Simulation summary

MS1 run on γ-Si3N4 (Fd-3m) finished: E_form = -0.97 eV/atom [experimental value: formation enthalpy -1.149 eV/atom (powder, oxide melt drop solution calorimetry)]
LDA run on KVBr4Cl2 (I-4m2, #119) finished: E_form = -1.36 eV/atom
r2SCAN run on Cu2AlBSe4 (I-4, #82) finished: E_form = -0.46 eV/atom
PBEsol run on IrPtGe (F-43m, #216) finished: E_form = -0.25 eV/atom